At the r2SCAN level, Li_Si (next to 8 Mo and 2 Si) in pentamolybdenum trisilicide in C2/c (site fraction 1/12) shows an a-axis length of 10.81 Å, a unit-cell edge length b of 9.642 Å, a c lattice constant of 4.884 Å, a mean distance between the dopant and its 10 nearest neighbours of 2.566 Å and a relative variation of the volume per atom of -0.165 %.

In the lab, SnC2N2S2 (P-1) shows a = 4.879, b = 5.669, c = 10.184 Å (single crystal, 143 K, single-crystal X-ray diffraction, on the paper's own axes). At the r²SCAN+rVV10 level, SnC2N2S2 in P-1 shows an a-axis length of 4.818 Å, a unit-cell edge length b of 5.679 Å and a c lattice constant of 10.24 Å.

According to r2SCAN, Mg_K in KH4F5 in C2/c (site fraction 1/4) has an a-axis length of 8.547 Å, a unit-cell edge length b of 12.75 Å, a c lattice constant of 6.055 Å, a mean distance between the dopant and its 8 nearest neighbours of 2.216 Å and a relative variation of the volume per atom of -5.976 %.

At the r2SCAN level, AlGaMgO4 in Cm shows an a-axis length of 10.03 Å, a unit-cell edge length b of 5.802 Å and a c lattice constant of 5.802 Å.

According to r2SCAN, Ag substituting for In in WIr2In in P4/mmm (1 in 8) has an a-axis length of 2.859 Å, a c lattice constant of 7.722 Å, a mean distance between the dopant and its 12 nearest neighbours of 2.860 Å and a relative variation of the volume per atom of -0.339 %.

According to r2SCAN, CoRuSc2 in Fm-3m has an a-axis length of 6.298 Å, a mass density of 6.644 g/cc, an avg. NN distance r_NN of 2.727 Å and a shortest interatomic distance d_min of 2.727 Å.

At the r2SCAN level, Sb_Co in CsCl-type cobalt monoaluminide (site fraction 1/16) (remark: doubtful: the cells may be in different spin or electronic states, so their differences needn't come from the stated change) shows an a-axis length of 2.878 Å, a mean distance between the dopant and its 8 nearest neighbours of 2.689 Å and a relative variation of the volume per atom of 6.205 %.

At the HSE06 level, bismuth oxyselenide in C2/c shows an a-axis length of 10.31 Å, a unit-cell edge length b of 6.766 Å, a c lattice constant of 6.997 Å, a mass density of 8.612 g/cc, an avg. NN distance r_NN of 2.302 Å and an angle between the a and c axes of the conventional cell of 123.3 °.

At the r2SCAN level, Cu5Pt7 in P4mm shows an a-axis length of 2.756 Å and a c lattice constant of 21.71 Å.

According to HSE06, RbGeO6I in P312 has an a-axis length of 5.028 Å, a c lattice constant of 6.464 Å, a mass density of 4.471 g/cc, an avg. NN distance r_NN of 1.996 Å and a shortest interatomic distance d_min of 1.879 Å.

At the r2SCAN level, Au_Pd (12-fold site) in CuPd7P2 in Fmmm (site fraction 1/21) shows an a-axis length of 5.547 Å, a unit-cell edge length b of 5.551 Å, a c lattice constant of 19.31 Å, a mean distance between the dopant and its 12 nearest neighbours of 2.791 Å and a relative variation of the volume per atom of 0.620 %.

According to r2SCAN, Cu substituting for Ti in NiAs-type TiSe in P63/mmc (1 in 18) has an a-axis length of 3.495 Å, a c lattice constant of 6.581 Å, a mean distance between the dopant and its 6 nearest neighbours of 2.581 Å and a relative variation of the volume per atom of 1.441 %.

According to r2SCAN, Sb_As in chalcopyrite cadmium tin diarsenide (site fraction 1/16) has an a-axis length of 6.183 Å, a c lattice constant of 12.05 Å, a mean distance between the dopant and its 4 nearest neighbours of 2.786 Å and a relative variation of the volume per atom of 1.347 %.

At the r2SCAN level, ordered CuIn0.5Al0.5O2 in Pmma shows an a-axis length of 11.40 Å, a unit-cell edge length b of 3.056 Å and a c lattice constant of 5.415 Å.

At the r2SCAN level, Se_Sb (site 3 of 3) in ordered In0.2Ga0.8As0.4Sb0.6 in R3m (site fraction 1/9) shows an a-axis length of 4.267 Å, a c lattice constant of 52.34 Å, a mean distance between the dopant and its 4 nearest neighbours of 2.651 Å and a relative variation of the volume per atom of -0.120 %.

At the r2SCAN level, Nb_Mo in Ru5Mo in Amm2 (site fraction 1/6) shows an a-axis length of 4.308 Å, a unit-cell edge length b of 2.730 Å, a c lattice constant of 14.17 Å, a mean distance between the dopant and its 12 nearest neighbours of 2.731 Å and a relative variation of the volume per atom of 0.451 %.

According to PBEsol, Rh2SrO6 in P-31m has an a-axis length of 5.198 Å and a c lattice constant of 5.154 Å.

According to r2SCAN, Zr_Hf in MoTiHfSi6 in P2 (site fraction 1/4) has an a-axis length of 4.762 Å, a unit-cell edge length b of 6.566 Å, a c lattice constant of 4.771 Å, a mean distance between the dopant and its 10 nearest neighbours of 2.726 Å and a relative variation of the volume per atom of 0.340 %.

According to r2SCAN, Si_Al in AlGa2Pt4Y in R-3m (site fraction 1/4) has an a-axis length of 4.260 Å, a c lattice constant of 25.75 Å, a mean distance between the dopant and its 8 nearest neighbours of 2.511 Å and a relative variation of the volume per atom of -0.103 %.

According to r2SCAN, Al2InZr in I-4m2 has an a-axis length of 4.034 Å, a c lattice constant of 9.327 Å, a mass density of 5.690 g/cc, an avg. NN distance r_NN of 2.852 Å and a shortest interatomic distance d_min of 2.852 Å.

At the PBEsol level, Ru_In in Cu3Au-type InNi3 (12.5% Ru-doped) shows an a-axis length of 3.663 Å, a mean distance between the dopant and its 12 nearest neighbours of 2.507 Å and a relative variation of the volume per atom of -1.610 %.

At the r2SCAN level, Ga7PdY2 in P-4m2 shows an a-axis length of 4.178 Å and a c lattice constant of 10.65 Å.

According to r2SCAN, As substituting for N in β-SrCN2 in R-3m (1 in 16) has an a-axis length of 4.055 Å, a c lattice constant of 15.20 Å, a mean nearest-neighbor distance d_NN of the dopant site of 1.743 Å and a relative variation of the volume per atom of 4.892 %.

Experimentally, Hg3S2F2 (I213) has a = 8.14 Å. According to HSE06, Hg3S2F2 in I2_13 has an a-axis length of 8.310 Å.

At the r2SCAN level, Cs substituting for Ba in BaSi2 in P6/mmm (6.25% Cs) shows an a-axis length of 4.116 Å, a c lattice constant of 5.220 Å, a mean distance between the dopant and its 12 nearest neighbours of 3.622 Å and a relative variation of the volume per atom of 1.367 %.

According to r2SCAN, Ge_V in scheelite lutetium vanadate (site fraction 1/4) has an a-axis length of 4.974 Å, a c lattice constant of 10.97 Å, a mean distance between the dopant and its 4 nearest neighbours of 1.768 Å and a relative variation of the volume per atom of 0.009 %.

At the r2SCAN level, Br_Se (site 1 of 2) in Sc8C3Se4O in R-3m (site fraction 1/8) shows an a-axis length of 6.966 Å, a c lattice constant of 18.38 Å, a mean distance between the dopant and its 6 nearest neighbours of 2.783 Å and a relative variation of the volume per atom of 0.322 %.

At the PBEsol level, Ni2PdFe2Mn in P4mm shows an a-axis length of 2.607 Å, a c lattice constant of 10.53 Å, a mass density of 9.066 g/cc, an avg. NN distance r_NN of 2.503 Å and a shortest interatomic distance d_min of 2.476 Å.

According to r2SCAN, IrAg2CuAl4 in P3m1 has an a-axis length of 4.226 Å and a c lattice constant of 8.126 Å.

At the r2SCAN level, InAgNi2 in P-6m2 shows an a-axis length of 5.055 Å and a c lattice constant of 8.858 Å.

According to r2SCAN, P_N (site 2 of 7) in AlSc5YN7 in Cm (site fraction 1/14) has an a-axis length of 14.38 Å, a unit-cell edge length b of 3.233 Å, a c lattice constant of 8.018 Å, a mean distance between the dopant and its 6 nearest neighbours of 2.490 Å and a relative variation of the volume per atom of 5.938 %.

At the r2SCAN level, Ta substituting for Nb in NbB3 in C2/c (25% Ta) shows an a-axis length of 5.345 Å, a unit-cell edge length b of 3.078 Å, a c lattice constant of 16.80 Å, a mean distance between the dopant and its 12 nearest neighbours of 2.436 Å and a relative variation of the volume per atom of -0.257 %.